Q: What does HSE06@PBE give for the (010) surface of MgCd2HgSe4 (Cm) (6.4 Å film)?
A: The calculated bandgap is 2.31 eV.

Task: estimate the PET-OMat-S+D3(BJ) (machine-learned potential) result for a neutral vacant tungsten site in WSe<sub>2</sub> (P6<sub>3</sub>/mmc, hexagonal) (-4.5% biaxial (0001) strain, 24-atom supercell, Se-rich conditions).
Answer: ΔE<sub>f</sub> 2.56 eV

Q: What does PBEsol give for PbLi<sub>2</sub>Sn (Fm-3m, cubic)?
A: The ΔE<sub>f</sub> is -0.33 eV per atom.

Q: What does SevenNet-0 (machine-learned potential) give for Cd<sub>4</sub>SnSiO<sub>8</sub> (F-43m, cubic)?
A: The atomic volume is 13.4 Å³ per atom.

Task: estimate the LDA result for LaIn<sub>2</sub>ScO<sub>6</sub> (R3, rhombohedral) (remark: doubtful: it includes the strain energy of another functional's geometry).
Answer: ΔE<sub>mix</sub> vs. R3 In<sub>3</sub>ScO<sub>6</sub> and R3 La<sub>3</sub>ScO<sub>6</sub> -4.114 meV atom⁻¹

Task: estimate the PBE+D3(BJ) result for a neutral sulfur antisite on the selenium site (site 2 of 2) in In<sub>3</sub>GaSe<sub>2</sub>S<sub>2</sub> (P3m1, trigonal) (relative to the pure elements, supercell of 32 atoms).
Answer: ΔE<sub>f</sub> -0.29 eV

Q: What does PBEsol give for a bismuth dopant on a lead site in a sheet of PbI<sub>2</sub> (1 in every 12 substituted)?
A: The substitution energy E<sub>sub</sub> is 1.77 eV.

Task: estimate the PBE result for AlInI<sub>6</sub>O<sub>18</sub> (P3, trigonal).
Answer: mass density 4.727 g/cm^3, average nearest-neighbour interatomic distance 1.849 Å, a 9.371 Å, lattice parameter c 5.503 Å, mean interatomic distance between aluminum and its 6 nearest neighbouring atoms 1.927 Å and mean interatomic distance between indium and its 6 nearest neighbouring atoms 2.185 Å

Q: What does PBEsol give for the (10-10) face of LaPd<sub>2</sub>In (P6<sub>3</sub>/mmc, hexagonal) (12.0 Å thin film)?
A: The WF is 3.38 eV.

Q: What does PBEsol give for a (110)-oriented slab of InTe (≈13 Å thick, In → Ga substitution at the outermost In sites)?
A: The WF is 4.53 eV.

Task: estimate the r²SCAN result for the (110) face of zinc-blende GaP (9.7 Å thin film) (remark: doubtful: it includes the strain energy of another functional's geometry).
Answer: surface energy γ 0.91 J/m2
Experimentally, it has a surface energy of 1.9 J/m² (zinc-blende, (110) face).

Task: estimate the RPBE result for the (10-10) face of Sc<sub>2</sub>InN<sub>3</sub> (P-3m1, trigonal) (8.4 Å thin film).
Answer: electron affinity χ 2.91 eV

Q: What does PBE give for Zn substituting for Li (site 1 of 2) in Li2TaNbO6 (R3) (1 in 8) (remark: doubtful)?
A: The total spin magnetic moment of the cell is 0.223 μ_B and the maximum spin magnetic moment on a single atom is 0.065 μ_B.

Q: What does SevenNet-l3i5+D3(BJ) (machine-learned potential) give for the (100) face of Na<sub>3</sub>Ag<sub>2</sub>Cl<sub>5</sub> (C2/m, monoclinic) (17.2 Å thin film)?
A: The surface energy γ is 0.59 J/m2.

Task: estimate the LDA result for a freestanding sheet of MoSSe (Pm, monoclinic) (layer count 1).
Answer: calculated bandgap 1.71 eV
Experimentally, MoSSe (P3m1) has an optical gap of 1.68 eV (film, 1 layer, photoluminescence).

Q: What does rev-vdW-DF2 give for a neutral germanium antisite on the tin site in ordered Sn<sub>0.5</sub>Ge<sub>0.5</sub>O (P4/nmm, tetragonal) (32 atoms per supercell)?
A: The average outward breathing displacement of the defect's nearest neighbours is -0.062 Å and the maximum host-atom displacement Δr<sub>max</sub> is 0.062 Å.